{"formula": "AgP2", "sg": "P21/c", "case": "(100) surface, 11.3 Å film", "xc": "HSE06+D3(BJ)", "electron affinity [eV]": 2.60}
{"formula": "trigonal CaZn₂Sb₂", "sg": "P3̄m1, trigonal", "xc": "GGA-PBE", "lattice parameter a [Å]": 4.495, "cell parameter along the c axis [Å]": 7.477, "observed": "a = 4.434, c = 7.449 Å (trigonal CaAl2Si2 type, 173 K, single crystal x-ray diffraction)"}
{"formula": "monoclinic SnPtS₂Se₂", "sg": "C2/m, monoclinic", "case": "atomically thin sheet, number of layers: 3", "xc": "r²SCAN+rVV10+SOC", "remark": "doubtful", "conduction-band effective mass [m_0]": 0.53}
{"formula": "orthorhombic Ge₂N₂O", "sg": "Cmc2₁, orthorhombic", "case": "(0 1 0) slab, 8.7 Å thick film", "xc": "HSE06@PBE", "electron affinity [eV]": 4.39}
{"formula": "SnGeS2Se2", "sg": "Pm", "case": "sheet, 1 layer", "xc": "PBE+D3(BJ)", "remark": "doubtful", "valence band maximum below the vacuum level [eV]": 5.76}
{"formula": "L21 NbRu₂Al", "case": "Nb_Ru[0] center, simulation box of 32 atoms", "xc": "GGA-PBEsol", "density of states within about 0.4 eV of the Fermi energy [states/eV per atom]": 0.355}
{"formula": "elemental silicon (Si)", "case": "(1 1 1) slab, 9.5 Å thick hydrogen-passivated film", "xc": "HSEsol", "electron affinity [eV]": 3.51}
{"formula": "hexagonal ScAl₂N₃", "sg": "P6₃mc, hexagonal", "case": "V_N[0] center (next to 1 Al and 3 Sc), simulation box of 48 atoms", "xc": "r²SCAN", "computed max. energy gap near EF [eV]": 1.219, "computed ε(lowest unoccupied) − ε(highest occupied) [eV]": 0.274}